First-principles data

Calculations on Li₃YBr₆ (space group C2/m, no. 12) with r²SCAN+rVV10 yield a crystal density of 3.84 g cm⁻³, an energy above the convex hull of competing phases of 5 meV/atom and a cohesive energy of 3.70 eV atom⁻¹. Calculations on Os4RhIr4 (space group I4/mmm) with DFT-PBE yield a G-modulus of 231 GPa and a Young's modulus of 569 GPa. Calculations on Ba₂AuInO₄ (space group P4/mmm, no. 123) with DFT-r2SCAN yield a crystal density of 7.32 g cm⁻³ and a cohesive energy of 4.76 eV atom⁻¹. Calculations on Pd3Sb (space group I4/mcm) with DFT-r2SCAN yield a crystal density of 11.05 g cm⁻³, a cohesive energy of 4.07 eV atom⁻¹ and a density of states at the Fermi energy of 0.569 per eV per atom. Calculations on LiMgTi₄Pd₄ (space group P4/mmm, no. 123) with DFT-r2SCAN yield a K_0 of 122 GPa. Calculations on GdGa₂ (space group P4₂/mmc, no. 131) with DFT-r2SCAN yield a net magnetization of 0.0 μB/atom. With PBE force theorem, Monte Carlo, we obtain for MnFeIr4 (space group P4/mmm) (transition: Néel) an antiferromagnetic ordering temperature T_N (force theorem) of 698 K. With r²SCAN+rVV10, we obtain for RbAgSe (space group P4/nmm, no. 129) a crystal density of 5.49 g cm⁻³, an energy above the convex hull of competing phases of 24 meV/atom and a cohesive energy of 3.01 eV atom⁻¹. Calculations on NaCaPd₆Ge (space group R3m, no. 160) with DFT-r2SCAN yield a net magnetization of 0.0 μB/atom. Calculations on LuCrO₄ (space group I4₁/a, no. 88) with DFT-PBEsol yield a largest site-resolved magnetic moment of 0.74 μ_B, a saturation magnetization of 0.18 T, a magnitude of the spin polarization at the Fermi level of 100 % and a min(E_non-FM) − E_FM of 13 meV per magnetic atom. With DFT-r2SCAN, we obtain for LaIr4Pb (space group F-43m) a crystal density of 16.49 g cm⁻³, an energy above the convex hull of competing phases of 122 meV/atom, a cohesive energy of 6.14 eV atom⁻¹ and a density of states at the Fermi energy of 1.21 per eV per atom. Calculations on Na₂C₂O₅ (space group P2₁, no. 4) with DFT-r2SCAN yield a crystal density of 2.40 g cm⁻³ and a cohesive energy of 5.23 eV atom⁻¹. With DFT-r2SCAN, we obtain for SrNi (space group P6₃/mmc, no. 194) a crystal density of 4.74 g cm⁻³, an energy above the convex hull of competing phases of 95 meV/atom, a cohesive energy of 3.17 eV atom⁻¹ and a density of states at the Fermi energy of 0.42 per eV per atom. With DD-r²SCANH with spin-orbit coupling, we obtain for KNa₂Be₃Sb₃ (space group P-62m, no. 189) a computed energy band gap of 1.1 eV. In experiments on ThOS (P4/nmm), the volume is 17.62 Å³/atom (100 K, diffraction). With DFT-PBE, we obtain for ThOS (space group P4/nmm, no. 129) an atomic volume of 18 Å^3/atom. With r²SCAN+rVV10, we obtain for CsY(CN₂)₂ (space group R-3m, no. 166) a crystal density of 3.63 g cm⁻³, an energy above the convex hull of competing phases of 96 meV/atom and a cohesive energy of 5.74 eV atom⁻¹.